First-principles data

| compound | symmetry | system | functional | cell volume per atom [Å³/atom] | measured |
|---|---|---|---|---|---|
| Cu3CaGe2 | #191 | - | r²SCAN | 16 | - |
| VIn3O6 | #148 | - | r²SCAN | 12 | - |
| HfBa4O6 | #167 | - | r²SCAN | 18 | - |
| Sr2HfO4 | P42/ncm | - | r2SCAN0 | 15 | - |
| GeSe2 (germanium(IV) selenide) | #166 | - | r2SCAN+rVV10 | 23 | - |
| Ca2O6 | #12 | - | r2SCAN+U+rVV10 | 13 | - |
| SrP3 | #12 | - | r²SCAN | 22 | - |
| MnAcO3 | #221 | - | r²SCAN | 12 | - |
| Sr4Bi2O | I4mm | - | r²SCAN | 32 | - |
| TcPr2 | #62 | no spin | r²SCAN | 27 | - |
| CaTi2N3 | Immm | - | r²SCAN | 11 | - |
| SnGaNi | #216 | - | r2SCAN+rVV10 | 17 | - |
| HgCu2SiTeS3 | #8 | - | HSE06 | 22 | - |
| Mg2B | P-3m1 | - | PBEsol | 16 | - |
| Cu2Ti3 | #139 | - | r²SCAN | 15 | - |
| La2SnAs | Cmcm | - | r2SCAN+rVV10 | 31 | - |
| Ag2CuTiO4 | P2/m | - | r2SCAN+U | 13 | - |
| YLuO3 | #194 | - | r²SCAN | 15 | - |
| Sr2Ti3O8 | Pmmn | - | r²SCAN | 12 | - |
| BaGa2Se4 | Cccm | - | HSE06 | 30 | - |
| Magnéli phase V9O17 | - | - | r2SCAN+U | 10 | volume 9.96 Å³/atom (diffraction) |
| Ag4GeTe4 | #14 | - | r²SCAN | 30 | - |
| BaAg2Sn2 | C2/m | no spin | r2SCAN+rVV10 | 27 | BaAg2Sn2 (I4/mmm): volume 26.26 Å³/atom (diffraction) |
| ordered MgGe0.5Si0.5As2 | #82 | - | r2SCAN+rVV10 | 24 | - |
| Ti3Sc | #194 | - | r²SCAN | 19 | - |
| CuGeAsS | #160 | - | r²SCAN | 20 | - |
| Sm2Si2O7 (samarium pyrosilicate) | #14 | - | r²SCAN | 12 | Sm2Si2O7 (P41): volume 12.43 Å³/atom (diffraction) |
| SiS2 (silicon(IV) sulfide) | #14 | - | r2SCAN+rVV10 | 23 | SiS2 (I-42d): volume 21.34 Å³/atom (diffraction) |
| ordered CdTe0.25Se0.25S0.5 | #121 | - | r2SCAN+rVV10 | 28 | - |
| Bi24Sb2O41 | #16 | - | r²SCAN | 17 | - |
| HfCu2Na2S4 | #12 | - | r2SCAN+rVV10 | 18 | - |
| PdMnSb6 | #12 | - | r²SCAN | 27 | - |